Q: What does HSE06 give for Pb₄Sn₂Te₃Se₃ in C2/m?
A: The computed band gap is 0.48 eV.

Task: estimate the HSE06 result for Ga₄B₃As₇ in R3m (-2% biaxial strain in the (0001) plane).
Answer: computed band gap 0.97 eV

Q: What does HSE06 give for NaBaP in F-43m?
A: The computed band gap is 1.84 eV.

Task: estimate the LAK result for HfCuIr2Co2Al2 in P-4m2.
Answer: computed band gap 0.00 eV

Q: What does HSE06+D3 give for YBr₃ (yttrium(III) bromide) in R3̄?
A: The computed band gap is 5.26 eV.

Task: estimate the HSE06 result for MnFe4Pt3Pd4 in Pmmm (on the lattice of MnFe4Pt3Ni4).
Answer: computed band gap 0.00 eV

Q: What does TASK give for Cd4MgS4Te in Imm2?
A: The computed band gap is 2.12 eV.

Task: estimate the EV93 result for CaMgGe2P4 in I-4 (on the lattice of CaMgSi2P4).
Answer: computed band gap 1.20 eV

Q: What does PBEsol give for UPSe in P4/nmm (+0.8% uniaxial strain along [001])?
A: The computed band gap is 0.00 eV.

Task: estimate the HISS result for Hf₂ReS₃Se₃ in Cm (+1% biaxial strain in the (001) plane).
Answer: computed band gap 0.00 eV

Q: What does HSE06 give for SiC₂N₄ in Pn3̄m (+3.6% biaxial strain in the (111) plane)?
A: The computed band gap is 5.56 eV.

Q: What does r2SCAN give for Al5Ga3N6Sb2 in Cm?
A: The computed band gap is 0.00 eV.

Q: What does HSE06 give for Sn₃Pb₃Se₅Te in P3m1?
A: The computed band gap is 0.33 eV.

Task: estimate the BEEF-vdW result for the Ag-In compound Ag₈In₃ in C2/m (+2.4% shear strain between [100] and [010]).
Answer: computed band gap 0.00 eV

Task: estimate the PBEsol result for the Sc-Hf-Bi compound ScHfBi in P4/nmm.
Answer: computed band gap 0.00 eV

Task: estimate the GW (G0W0@r²SCAN) result for ScPO4 in Cmcm.
Answer: computed band gap 6.53 eV
In experiments on ScPO4 (I41/amd), the optical gap is 7.5 eV (powder, exciton peak in VUV luminescence excitation spectrum).

Task: estimate the v2-sregTM result for the Sc-Zr compound ScZr₈ in P6/mmm.
Answer: computed band gap 0.00 eV

Task: estimate the DD-RSH-CAM result for ordered InSe₁.₂₅S₀.₇₅ in Cm (Cm order with 52% unlike pairs).
Answer: computed band gap 1.17 eV

Task: estimate the GW (G0W0@r²SCAN) result for ordered PbS₀.₂₅Te₀.₇₅ in R3̄m.
Answer: computed band gap 0.78 eV

Q: What does TASK give for CsKNa₂Mg₄P₄ in I4mm?
A: The computed band gap is 3.17 eV.

Task: estimate the HSE06 result for CdMnS₂ (cadmium manganese sulfide) in Cm (+0.5% biaxial strain in the (100) plane).
Answer: computed band gap 2.71 eV
Experimentally, unstrained Mn0.5Cd0.5S (alloy) has an optical gap of 2.24 eV (powder, direct-gap plot, (αhν)^2, diffuse reflectance Tauc plot).

Q: What does LDA give for the Fe-Ir-Zn compound FeIr₂Zn in R3̄m (spins parallel)?
A: The computed band gap is 0.00 eV.

Task: estimate the vdW-DF2 result for K2Cd2STeSe in Cm (+1.5% biaxial strain in the (001) plane, other dimensions held).
Answer: computed band gap 1.23 eV

Task: estimate the RS-DDH result for BeZn₅S₅Se in P3m1.
Answer: computed band gap 3.11 eV